According to N12-SX, CrW2Te4Se2 (P3m1) has a calculated band gap of 0.0 eV.
According to GGA-PBEsol, Mg2PbS3 (P3m1) has a calculated band gap of 1.4 eV.
According to PET-OMat-S (machine-learned potential), GaInSe2 (Fd-3m) has a bulk modulus of 39 GPa.
At the r²SCAN level, MnLi2GeSe4 (I-42m) (remark: doubtful) shows a hole mass (harmonic mean over directions) of 0.503 m_e.
According to GGA-PBEsol, zinc metastannate (R32) has a mean electron mass of 0.19 m_e.
At the DFT-LDA level, CoRuTi2Sb2 (R3m) shows a density of states within about 0.2 eV of the Fermi level of 0.946 states/eV per atom.
According to AM05, WIr (Cmmm) (+4.5% shear strain between [001] and [100]) has a density of states within about 0.2 eV of the Fermi level of 0.733 states/eV per atom and a mean Fermi velocity of 4.022 10⁵ m/s.
According to GGA-PBEsol, NiPtFeMn (P4mm) (remark: not the ground state) has a net moment of 1.9 μB/atom.
At the SevenNet-0 (machine-learned potential) level, HgSbP (R3m) (remark: doubtful: it relaxed to a cell whose proportions differ from the given one's by over 8%; without LO-TO splitting) shows a top optical phonon of 296 cm-1.
According to TM, Ba2CoPtN (P4/mmm) (on the lattice of Ca2CoPtN) (remark: doubtful) has a net moment of 0.0 μB/atom.
At the MACE-MPA-0 (machine-learned potential) level, TiIr4Ta3 (P4/mmm) shows a volume of 16 Å³/atom.
At the r²SCAN level, SnPb3Te4 (C2/m) (-1% (001) biaxial strain) shows a hole mass (harmonic mean over directions) of 0.097 m_e, an energy relative to the unstrained cell of 1.914 meV/atom and a mean in-plane stress, positive in tension of -0.895 GPa.
At the GGA-PBEsol level, Al4Cu2WNb (C222) (atomic ordering with C222 symmetry) shows an energy of formation of -0.1 eV/atom.
According to PET-OMat-S (machine-learned potential), Pb3MgSr2 (Cm) has a volume of 33 Å³/atom.
According to GGA-PBEsol, Co3SiTe4 (I-42m) has a volume of 23 Å³/atom.
According to rev-vdW-DF2, alpha-N (Pa-3) (+1.5% shear strain between [001] and [110]) has a calculated band gap of 7.1 eV. In experiments on N2 (Pa-3), the optical gap is 8.5 eV (film, 6 K, VUV absorption).
At the WC level, ZnRhSr2N (P4/mmm) shows a volume of 21 Å³/atom.
At the r²SCAN level, CsSrBi (P4/nmm) (at 3 GPa) shows a volume of 44 Å³/atom.
According to MS-PBEl, hafnium nitride (P6_3/mmc) has a density of states within about 0.2 eV of the Fermi level of 0.253 states/eV per atom.
At the GGA-PBEsol level, Bi2Sr2O2Se3 (C2/m) shows a calculated band gap of 1.1 eV.
At the GGA-PBEsol level, Au9CuAg2 (C2/m) (+0.75% (100) biaxial strain) shows a density of states within about 0.4 eV of the Fermi level of 0.270 states/eV per atom, an energy relative to the unstrained cell of 1.110 meV/atom and a mean in-plane stress, positive in tension of 1.468 GPa.
At the PET-OMat-S (machine-learned potential) level, UAu2 (P6/mmm) (remark: not the ground state; without LO-TO splitting) shows a top optical phonon of 134 cm-1.
At the MS0 level, RuIr3Te8 (R-3) shows a density of states within about 0.4 eV of the Fermi level of 0.614 states/eV per atom.
At the r²SCAN level, Co4Ir2MoNb (Cmmm) shows a density of states within about 0.2 eV of the Fermi level of 0.449 states/eV per atom, a spin polarisation near the Fermi level of -36.76 % and a largest spin moment on one atom of 0.820 μB.
At the DFT-LDA level, MnLi2Cl4 (I-42m) shows a volume of 21 Å³/atom.
At the PET-OMat-S (machine-learned potential) level, GaFeMn4 (C2/m) shows an energy of formation of 0.0 eV/atom.
At the GGA-PBEsol level, PbSn3MgSe5 (Cm) (under uniaxial strain of -0.5% in the [001] direction) shows an energy relative to the unstrained cell of 0.101 meV/atom and a uniaxial stress, positive in tension of -0.224 GPa.
According to GGA-PBEsol, Ir2Ni2Cu2AlGa5 (I4mm) has a density of states within about 0.4 eV of the Fermi level of 0.316 states/eV per atom.
According to PET-OMat-S (machine-learned potential), Na2GeBr3Cl2I (Cm) (remark: without LO-TO splitting) has a top optical phonon of 251 cm-1.
At the vdW-DF2 level, Ca2MgSi2Se7 (P-421m) shows a median energy of the optical transitions of 5.385 eV.
At the LAK level, Ti7Ir (Fm-3m) (remark: doubtful: it includes the strain energy of another functional's geometry) shows an energy of formation of -0.1 eV/atom.
According to MACE-MPA-0 (machine-learned potential), MgPbSnSe3 (P3m1) (remark: without LO-TO splitting) has a top optical phonon of 237 cm-1.